Calculated properties

Task: estimate the EAM (force field) result for L12 TiPd3 (Pm-3m) (-2.4% uniaxial strain along [111]).
Answer: volume 15.6 Å³/atom
In experiments on unstrained TiPd3 (Pm-3m), the volume is 13.94 Å³/atom (diffraction).

Task: estimate the PET-OMat-S (machine-learned potential) result for In2Pb (Fm-3m).
Answer: elastic constant C11 27.83 GPa, elastic constant C12 36.57 GPa and elastic constant C44 -11.26 GPa

Q: What does DD-r2SCANH give for MgZn5S4Se2 (P3m1)?
A: The calculated smallest direct gap is 3.171 eV.

Q: What does r2SCAN+D3(BJ) give for AsTe2 (R-3m) (keeping the AsSe2 lattice)?
A: The density of states within about 0.2 eV of the Fermi level is 0.524 states/eV per atom.

Task: estimate the DFT-PBEsol result for Mg3BN3 (P4/mmm).
Answer: calculated band gap 0.15 eV

Task: estimate the DFT-r2SCAN result for VCoGe2 (P4/nmm) (-1% biaxial strain in the (001) plane).
Answer: strain normal to the (001) plane 0.802 %

Q: What does rev-vdW-DF2 give for Sr2TeI2 (P-3m1)?
A: The lowest optical phonon at the zone centre (negative if imaginary) is 44.96 cm⁻¹, the onset of strong absorption (10 per μm) is 3.243 eV, the reflectance at 589 nm is 16.73 %, the refractive index at 589 nm is 2.384, the extinction coefficient at 589 nm is 0.000 and the refractive index at 193 nm is 1.754.

Q: What does DFT (LDA) give for AgCuHgSnSe4 (Aem2)?
A: The density of states within about 0.4 eV of the Fermi level is 0.331 states/eV per atom and the energy relative to the I-4 order is 52.34 meV/atom.

Task: estimate the PET-OMat-S (machine-learned potential) result for RePd6Au2 (C2/m).
Answer: volume 15.7 Å³/atom

Task: estimate the HSE06+D3 result for C6HCl2N3O6 (C2).
Answer: calculated smallest direct gap 4.021 eV

Q: What does SOGGA give for Zr3TiSe8 (Cmmm) (+1.5% strain applied along the [010] axis)?
A: The volume is 24.9 Å³/atom.

Task: estimate the DFT-r2SCAN result for In3Ga4P6As (Cm) ((100)-plane biaxial strain: -2.25%) (remark: doubtful).
Answer: electron effective mass 0.20 m_e